Computed values

Within DFT-LDA, Al2As2GaIn5P6 in Cm is found to have a hole mass (harmonic mean over directions) of 0.161 m_e and an energy of mixing from Ga3AlP3As and In3AlP3As in the R3m structure of 8.399 meV/atom.
An ultrathin sheet of 3R-molybdenum(IV) selenide in R3m (4-layer-thick film) was studied in TPSS, where its computed smallest direct gap equals 1.345 eV. In experiments on bulk MoSe2 (2H, P63/mmc), the smallest direct gap is 1.6 eV.
Within DFT-LDA, Au (gold) in Fm-3m is found to have a density of states within about 0.4 eV of the Fermi level of 0.312 states/eV per atom.
An As-on-Se substitution (site 1 of 3) in PtSSe3Sn in P3m1 (site fraction 1/12) was studied in PBE+D3(BJ), where its lattice constant a equals 3.794 Å, its lattice constant c equals 10.35 Å, its mean distance from the doped site to its 3 nearest neighbours equals 2.508 Å and its change in volume per atom equals -1.817 %.
Within PBE+D3, ordered Sn0.5Ge0.5O2 in I4_1md (remark: doubtful: it includes the strain energy of another functional's geometry) is found to have an energy of formation of -1.5 eV per atom.
Within revPBE, the fcc elemental iron(0 0 1) surface (7.0 Å slab) (remark: not the ground state) is found to have a computed band gap of 0.0 eV. Measurements on bulk Fe (gamma, Fm-3m) find a band gap of 0 eV (metallic, no gap).
InGaO3 in R32 was studied in RPBE, where its volume equals 12 Å³ per atom. When InGaO3 (P63/mmc) is measured, the volume is 11.42 Å³/atom (diffraction).
Within HSE06 hybrid DFT, a neutral native Si interstitial in Ge2Si in P3m1 (supercell size: 36 atoms) is found to have a computed widest gap near the Fermi level of 0.523 eV and a computed gap between filled and empty levels of 0.098 eV.
Within DFT-LDA, the KMo3S3(0001) surface in P6_3/m (6.6 Å slab) is found to have a surface energy of 1.3 J/m².
Within DFT (PBEsol), CuGaMg2S4 in I-42m is found to have a density of 3.167 g/cm³, a mean distance to the nearest neighbour of 2.329 Å, a lattice constant a of 5.457 Å, a lattice constant c of 10.92 Å and a mean distance from Mg to its 4 nearest neighbours of 2.428 Å.
Hf3MoN6Ti2 in Pm was studied in r2SCAN meta-GGA, where its lattice constant a equals 5.449 Å, its lattice constant b equals 3.117 Å, its lattice constant c equals 7.543 Å and its β of the conventional cell equals 90.04 °.
Within r2SCAN meta-GGA, a N-on-O substitution (next to 1 Si) in sillimanite (Al2O5Si) (site fraction 1/20) is found to have a net spin moment of the cell of 1 μB and a largest spin moment on one atom of 0.574 μB.
Within PBE+D3(BJ), ordered WS0.5Se1.5 in P2/m is found to have a volume of 19 Å³ per atom.
A neutral Al vacancy (next to 1 As and 3 P) in ordered AlP0.5As0.5 in R3m (52-atom supercell, elemental reference states) was studied in DFT (PBEsol) (remark: doubtful: it includes the strain energy of another functional's geometry), where its defect formation energy equals 4.8 eV.
An ultrathin sheet of HfS2Se2Sn in Cm (2-layer-thick film) was studied in PBE+D3(BJ), where its density of states within about 0.2 eV of the Fermi level equals 0.169 states/eV per atom.
Within PET-OMat-S (machine-learned potential), P substituting for S in Pb2SSe in R-3m (1 in 7) is found to have a substitution energy of 1.5 eV.
Within BLYP, a neutral As vacancy in ordered AlP0.75As0.25 in Amm2 (biaxial ε∥ = -1% on (001), 32 atoms/cell) is found to have a net spin moment of the cell of 0.979 μB and a largest spin moment on one atom of 0.234 μB.
A N-on-O substitution (next to 1 Ti) in Ba2O6TiZr in P4mm (site fraction 1/24) was studied in DFT (PBEsol), where its lattice constant a equals 5.749 Å, its lattice constant c equals 4.167 Å, its mean distance from the doped site to its nearest neighbour equals 1.902 Å and its change in volume per atom equals 0.174 %.
Within DFT (PBE), In3Al3As2PBi3 in Cm is found to have a density of 5.549 g/cm³, a mean distance to the nearest neighbour of 2.567 Å, a lattice constant a of 7.687 Å, a lattice constant b of 13.32 Å, a lattice constant c of 7.651 Å and a β of the conventional cell of 109.5 °.
Within DFT (PBE), Ba3In2O12SrTa2 in I4mm is found to have a volume of 15 Å³ per atom.
A neutral Mg-on-In antisite in CdIn4MgO8 in F-43m (supercell size: 28 atoms) was studied in RPBE, where its net spin moment of the cell equals 1 μB and its largest spin moment on one atom equals 0.156 μB.
Within DFT (PBE), ordered Hf0.5Zr0.5O2 in I4_1/a (remark: doubtful) is found to have a mean distance to the nearest neighbour of 2.065 Å and a mean distance from Hf to its 4 nearest neighbours of 2.062 Å.
A neutral Ta vacancy in C2SiTa in P6_3mc (supercell size: 32 atoms) was studied in DFT-LDA, where its density of states within about 0.4 eV of the Fermi level equals 0.276 states/eV per atom.
An ultrathin sheet of HfO3Sn in R-3 (2-layer-thick film) was studied in rev-vdW-DF2, where its cleavage energy equals 0.2 J/m².